Computed values

According to LAK, β-SrCN2 (R-3m) has a unit-cell parameter a of 3.988 Å and a lattice parameter c of 15.173 Å. Measurements on it find a = 3.973, c = 15.028 Å (293 K, diffraction).

According to PBE+D3, KAl3(SO4)2(OH)6 (R-3m) has a C33 of 72.2 GPa, a C44 of 45.3 GPa and a C66 of 68.5 GPa.

According to DFT-HSE06, Ce3Pd3Bi4 (I-43d) has a spin magnetic moment μS on the cerium atom of 1.01 Bohr magnetons.

According to revTPSS, Co2VGa (Fm-3m) has a unit-cell parameter a of 5.687 Å. Measurements on it find a = 5.779 Å (Heusler).

At the optB88-vdW level, Nd3Ni13B2 (P6/mmm) shows a sound velocity, longitudinal of 5.32 km s⁻¹, a S-wave velocity VS of 2.81 km s⁻¹ and a θD of 395 K. Measurements on it find a Debye temperature of 285.9 K (calorimetric).

According to DFT-PBEsol, rhombohedral Bi2Te3 (R-3m) has a mean atomic volume of 34.0 Å3/atom. When it is measured, the volume is 33.95 Å³/atom (diffraction).

According to revPBE+D3, HgIn2S4 (Fd-3m) has a mean atomic volume of 23.0 Å3/atom. Experiment gives it a volume of 22.57 Å³/atom (diffraction).

At the rev-vdW-DF2 level, 1T-PdTe2 shows a unit-cell parameter a of 4.076 Å and a lattice parameter c of 5.156 Å. In the lab, it shows a = 4.037, c = 5.126 Å (Cd(OH)2 type, 293 K, X-ray powder diffraction).

According to revTPSS, LaCuOTe (P4/nmm) has a heat of formation of -1.89 eV atom⁻¹.

According to DFT-HSE06, Rh2VSn (I4/mmm) (remark: in its own antiferromagnetic order) has a magnetic moment of 0.00 μB per atom.

According to revPBE+D3, AlB2-type CrB2 has a B0 of 280 GPa. When it is measured, the bulk modulus is 230 GPa (powder, high-pressure X-ray diffraction).

According to rev-vdW-DF2, C15 ZrZn2 has a heat of formation of -0.31 eV atom⁻¹. Experiment gives it a formation enthalpy of -0.512 eV/atom (298 K).

At the rVV10 level, orthorhombic Sb2Se3 (Pnma) (remark: without LO-TO splitting) shows an ω_max(Γ) of 205 cm-1. Experiment gives it a highest zone-centre phonon of 213 cm⁻¹ (at 300 K, by Raman spectroscopy, on a single crystal).

At the revPBE level, Cs (Im-3m) shows a magnetic moment of 0.00 μB per atom.

According to r2SCAN+D4, geikielite (MgTiO3) (R-3) has a heat of formation of -3.29 eV atom⁻¹. Experimentally, it has a formation enthalpy of -1570 kJ/mol (298 K, Kubaschewski's thermochemical tables).

According to r2SCAN+D3, B1 PbTe has a B0 of 44 GPa. In the lab, PbTe (Fm-3m) shows a bulk modulus of 39.8 GPa.

At the vdW-DF-cx level, BaB6 (Pm-3m) shows a heat of formation of -0.47 eV atom⁻¹. As measured, BaB6 (Pm-3m) has a formation enthalpy of -79.6 kcal/mol (298 K).

According to MS2, pyrite-type NiS2 (Pa-3) has a C33 of 195 GPa, a C44 of 68.4 GPa and a C66 of 68.4 GPa.

At the revPBE+D3 level, barite (BaSO4) shows a polycrystalline shear modulus G of 18.5 GPa, an orientation-averaged Young's modulus of 49.4 GPa, a ν_iso of 0.340, a C11 of 84.9 GPa, a C12 of 44.8 GPa and a C13 of 31.9 GPa. As measured, it has a shear modulus of 22.8 GPa (barite, 298 K, Voigt-Reuss-Hill average), a Young's modulus of 57.8 GPa (barite, polycrystal, natural massive barite) and a Poisson's ratio of 0.318 (295 K, Voigt-Reuss-Hill average of measured elastic constants).

At the PBE0 level, lawsonite (CaAl2Si2O7(OH)2·H2O) (Cmcm) shows a mean atomic volume of 8.9 Å3/atom. In experiments on it, the volume is 8.88 Å³/atom (295 K, diffraction).

According to r2SCAN, harmonic, scheelite SrWO4 (I41/a) has a highest vibrational frequency at Γ including longitudinal-transverse optical splitting of 933 cm-1.

At the RPBE level, Ni2ZrSn (Fm-3m) shows a mean atomic volume of 16.1 Å3/atom. In the lab, it shows a volume of 15.45 Å³/atom (diffraction).

At the DFT-PBE level, double perovskite Ba2GdNbO6 (I4/m) shows a heat of formation of -3.06 eV atom⁻¹.

At the r2SCAN+D4 level, CeSn3 (Pm-3m) shows a heat of formation of -0.56 eV atom⁻¹. As measured, it has a formation enthalpy of -234 kJ/mol (give or take 0.021, by direct calorimetry).